First-principles data

r2SCAN+rVV10 gives cubic Na3PSe4 (space group I-43m) a volume of 24 Å³/atom.
r2SCAN+D4 gives TaNS (space group Pmmn) a density-of-states mass of the electrons of 2.45 mₑ, an electrons' least distance to the next band, among the states near their edge of 0.00 eV, an electron mass in the lightest direction of 0.29 mₑ, an electron mass in the heaviest direction of 7.17 mₑ, an electrons' distance to the next band at their edge of 0.18 eV and a density-of-states mass of the holes of 0.46 mₑ.
PBEsol, of the electrons alone, at long wavelengths predicts that Be7SiN6 (space group Pmn21) has a refractive index of 2.170 and a birefringence of 0.124.
rev-vdW-DF2 predicts that Ga2PHSe (space group P-3m1) has a net moment of 0.0 μB/atom.
DFT-r2SCAN gives Ga2(HPO3)3·4H2O (space group P21) a calculated band gap of 6.2 eV.
DFT-r2SCAN predicts that InCl (space group P63mc) has an energy of formation of -0.9 eV/atom. Measurements on InCl (P213) find a formation enthalpy of -44.6 kcal/mol, or -0.967 eV/atom (single crystal, 298 K).
HSE06+D3 gives Hg3ZrS2Cl6 (space group P21/c) a volume of 26 Å³/atom. Measurements on it find a volume of 26.16 Å³/atom (diffraction).
DFT-r2SCAN gives YRh3H (space group Pm-3m) a phonon-limited resistivity at 300 K of 19 μΩ cm.
r2SCAN+rVV10 gives TaPt3 (space group Pmmn) a volume of 15 Å³/atom. When it is measured, the volume is 15.39 Å³/atom (diffraction).
DFT-PBE predicts that ScPtAl (space group Pnma) (wavelength: 633, thickness: 10) has a least plasma energy over polarisations of 2.71 eV, a reflectance at 633 nm of 53 %, a plasmonic quality −ε1/ε2 at 633 nm of 0.00, a lightness L* of 78, a redness a* of 0.00 and a yellowness b* of 4.
r2SCAN, of the electrons alone, at long wavelengths gives LiScSe2 (space group I41/amd) a birefringence of 0.077 and a refractive index of 2.798.
r2SCAN with independent particles and HSE06's gap, where absorption reaches 1 per μm predicts that ZnTi3Nb2O12 (space group Cmmm) (remark: 0.50 eV above the gap) has a photon energy at which absorption reaches 1 per μm of 3.91 eV.
DFT-r2SCAN predicts that LiBaN (space group P42/mmc) has an energy of formation of -0.5 eV/atom.
the learned potential PET-MAD, at its own relaxed structure and not DFT's predicts that Ra4AuHgSb2 (space group P4/mmm) has a volume in a learned potential, at its own relaxed structure of 40.63 Å³ per atom and a formation energy in a learned potential, at its own relaxed structures of -0.846 eV per atom.
DFT-r2SCAN gives Au2Sn (space group Pnma) an energy of formation of 0.0 eV/atom.
r2SCAN+U gives inverse trirutile Cr2WO6 (space group P42/mnm) a volume of 10 Å³/atom. Experiment gives Cr2WO6 (P42/mnm) a volume of 10.35 Å³/atom (diffraction).
DFT-r2SCAN predicts that SbPSO7 (space group P1) has a volume of 14 Å³/atom.
DFT-r2SCAN gives Nb2V3Ga (space group P63/mmc) an energy of formation of -0.2 eV/atom.
r2SCAN+rVV10 gives K11Na10Cl21 (space group C2/m) an energy of formation of -2.2 eV/atom.
r2SCAN+D4 gives stibioclaudetite (SbAsO3) (space group P21/c) a net moment of 0.0 μB/atom.
DFT-r2SCAN gives KLaF4 (space group P-6) an energy of formation of -4.0 eV/atom.
DFT-r2SCAN predicts that BaAg2Te2 (space group C2/m) has an energy of formation of -0.9 eV/atom.
DFT-r2SCAN gives half-Heusler MgCuSb (space group F-43m) a phonon-limited resistivity at 300 K of 26 μΩ cm.
r2SCAN, at 0 K, by one route gives Na2Mg2Br3Cl3 (space group R3) a spontaneous polarisation of 16.4 μC/cm².
DFT-r2SCAN predicts that KPtB (space group P-6m2) has a ratio of the second-greatest to the greatest of the three principal plasma energies of 1 and a redness a* less yellowness b* of 21.
DFT-r2SCAN gives fluoborite (Mg3(BO3)F3) an energy of formation of -3.3 eV/atom.
DFT-HSE06 predicts that CaBi2TiO6 (space group R3) has a calculated band gap of 4.2 eV.
DFT-HSE06 predicts that TlPt2S3 (space group P-3m1) has a calculated band gap of 1.8 eV.
DFT-r2SCAN predicts that KTaOF4 (space group Immm) has a volume of 19 Å³/atom.
DFT-r2SCAN gives C2HN3 (space group Cc) an energy of formation of 0.3 eV/atom.
DFT-r2SCAN gives K4Li3Be3(BF4)F12 (space group P-43n) an electronic permittivity of 1.73.
DFT-r2SCAN predicts that HfTa12O29 (space group I-4m2) has an energy of formation of -3.0 eV/atom.